Computed values

HSE06+D3(BJ) gives a neutral tellurium antisite on the nickel site (Te(Ni)) (8-fold site) in monoclinic VNi₂Te₃ (space group P2₁/m, monoclinic) (24 atoms/cell) a DOS within ~0.4 eV of EF of 0.356 states/eV per atom.
rVV10 predicts that MgS2C2O6F6 (space group R-3) has a CBM effective mass of 1.02 m0.
HSE06 hybrid DFT gives triclinic Al₄GaN₃As₂ (space group P1, triclinic) an Al–neighbour distance averaged over the 2 closest atoms of 1.932 Å.
HSE06 hybrid DFT gives the (001) surface of LaCoO3 (space group Pnma) (10.8 Å film) (remark: doubtful: it includes the strain energy of another functional's geometry) a surface energy γ of 1.23 J/m².
r²SCAN+D3(BJ) gives an arsenic atom occupying a selenium lattice site (As(Se)) (next to 3 Hf) in trigonal Hf₂PtS₄Se₂ (space group P3m1, trigonal) (7.14% As doping) (remark: doubtful: the k-mesh, or the interpolation on it, may be too coarse) a ⟨dNN⟩ (dopant site, 3-fold coordination) of 2.630 Å.
r2SCAN meta-GGA gives orthorhombic indium(II) sulfide (space group Pnnm, orthorhombic) a unit-cell edge length a of 4.693 Å, a lattice constant b of 10.67 Å and a length of lattice vector c of 3.963 Å. In experiments on it, a = 4.443, b = 10.642, c = 3.94 Å (diffraction, on the paper's own axes).
DFT (PBEsol) predicts that trigonal MnHfSb₂ (space group P3̄m1, trigonal) has a single-crystal elastic constant C12 of 45.84 GPa, a single-crystal elastic constant C13 of 60.65 GPa, a single-crystal elastic constant C33 of 129.8 GPa, a single-crystal elastic constant C44 of 92.21 GPa, a highest spin moment of any atom of 3.170 Bohr magnetons and a ν (Hill average) of 0.238.
HSE06 hybrid DFT predicts that monoclinic Ag₂AlGaS₄ (space group C2/m, monoclinic) has a calculated band gap Eg of 2.04 eV.
r2SCAN meta-GGA gives YZn2Ga2 (space group P4/nmm) a unit-cell edge length a of 4.086 Å and a length of lattice vector c of 10.72 Å.
r2SCAN meta-GGA gives CoIrSb2P2 (space group Pc) a ΔEf of -0.47 eV per atom.
mBEEF gives Hf4NbMoC6 (space group Amm2) (remark: doubtful: it includes the strain energy of another functional's geometry) a ΔEf of -0.59 eV per atom.
HSE06 hybrid DFT predicts that a neutral yttrium antisite on the tin site (Y(Sn)) (site 2 of 2) in tetragonal Y₈InSn₅ (space group I4̄, tetragonal) (28-atom supercell, referenced to the pure elements) (remark: doubtful: it includes the strain energy of another functional's geometry) has an energy of formation of 3.65 eV.